First-principles data

When Mg3Sn3Se2Te4 (space group C2/m, No. 12) (+1% axial strain in the [001] direction) is calculated with SOGGA11, the total energy per atom referenced to zero strain is 0.367 meV per atom and the σ_uniaxial (tensile > 0) is 0.483 GPa.
We ran HSE06 hybrid DFT on MnPd5 (space group Amm2, No. 38) (remark: doubtful: it includes the strain energy of another functional's geometry) and found that its formation enthalpy is -0.3 eV atom⁻¹.
When Ge2N2O (space group Imm2, No. 44) is calculated with PBEsol+D3(BJ), the m_h* (harmonic average over directions) is 1.349 m_0.
When ZrRuSi (space group Pnma) is calculated with r2SCAN meta-GGA, the ρ_calc is 7.559 g/cm³, the average nearest-neighbour interatomic distance is 2.569 angstrom, the lattice constant a is 6.510 angstrom, the b-axis lattice constant is 4.095 angstrom, the unit-cell parameter c is 7.265 angstrom and the mean distance between the zirconium site and the 16 closest atoms is 3.074 angstrom.
When TaNb5C6 (space group R32) (-0.5% biaxial strain in the (0001) plane) is calculated with DFT (PBEsol), the mean atomic volume is 13 Å3/atom.
When MgZn3Te4 (space group P3m1) is calculated with vdW-DF-cx, the m_h* (harmonic average over directions) is 0.255 m_0.
We ran r2SCAN+D3(BJ) on C11H15CuCl2N2O2 (space group P1, No. 1) (with the lattice vectors of C11H15AuCl2N2O2) (remark: doubtful) and found that its m_h* (harmonic average over directions) is 3.884 m_0.
When Ru3GaGe2 (space group P6/mmm, No. 191) is calculated with HSE06 hybrid DFT (remark: doubtful), the density of states within about 0.2 eV of the Fermi energy is 0.590 states/eV per atom.
When MgPbMn2Te4 (space group R3m, No. 160) (with the lattice vectors of MgHgMn2Te4) is calculated with HSE06 hybrid DFT, the largest local spin magnetic moment μ_spin is 4.643 μB.
When C10H8 (space group P21/c) (at 1 GPa) is calculated with r2SCAN+D3(BJ), the mean atomic volume is 9 Å3/atom. In experiments on C10H8 (P21/c) at ambient pressure, the volume is 9.50 Å³/atom (80 K, diffraction).
We ran HSE06 hybrid DFT on MnCdZn2 (space group I4/mmm, No. 139) and found that its theoretical E_gap is 0.0 eV.
We ran HSEsol on B1 indium(III) nitride and found that its bulk elastic modulus is 206 GPa. Experiment gives it a bulk modulus of 163 GPa (rock-salt, high-pressure phase, zero-pressure value, energy-dispersive XRD).
When Pd5SnP (space group P4/mmm) is calculated with WC, the density of states within about 0.2 eV of the Fermi energy is 0.448 states/eV per atom.
We ran r2SCAN meta-GGA on uranium orthosilicate (space group I41/amd, No. 141) (remark: doubtful: it includes the strain energy of another functional's geometry) and found that its formation enthalpy is -3.4 eV atom⁻¹. When it is measured, the formation enthalpy is -1970 kJ/mol (powder, 298 K, oxide melt solution calorimetry).
When Cu3SbTe4 (space group P-43m, No. 215) is calculated with r2SCAN meta-GGA, the optical reflectivity at a wavelength of 589 nm is 37.17 %, the RI at 589 nm is 2.880, the k (589 nm) is 1.811, the RI at 193 nm is 1.327 and the k (193 nm) is 1.885.
We ran DFT (PBEsol) on Li5PTe (space group P4/mmm) and found that its bulk elastic modulus is 36 GPa.
When GdTe2 (space group P4/nmm) is calculated with HSE06 hybrid DFT, the spin polarization P close to the Fermi level is 12.71 % and the largest local spin magnetic moment μ_spin is 6.892 μB.
We ran WC on KLuO2 (space group P63/mmc, No. 194) (under 10 GPa) and found that its theoretical E_gap is 3.7 eV.
When ZrSiO4 (space group I41/amd) is calculated with DFT-LDA, the mean atomic volume is 11 Å3/atom. In experiments on ZrSiO4 (I41/amd), the volume is 10.94 Å³/atom (diffraction).
We ran DFT (PBEsol) on MnNiF6 (space group R-3, No. 148) and found that its formation enthalpy is -2.1 eV atom⁻¹.
We ran DFT (PBEsol) on Mn7Pd9 (space group I4/mmm, No. 139) (under 12 GPa) (remark: not the ground state) and found that its density of states within about 0.4 eV of the Fermi energy is 0.553 states/eV per atom, its spin polarization P close to the Fermi level is -13.66 % and its largest local spin magnetic moment μ_spin is 3.796 μB.
When vanadium ditelluride (space group P63mc, No. 186) is calculated with rSCAN, the net spin moment is 0.4 μ_B/atom.
We ran DFT (PBEsol) on Pt2Ni3AgAl6 (space group Amm2, No. 38) and found that its mean atomic volume is 13 Å3/atom.
We ran GFN1-xTB (tight binding) on Ge4SiC3 (space group Pmm2, No. 25) (under 2 GPa) and found that its mean atomic volume is 19 Å3/atom.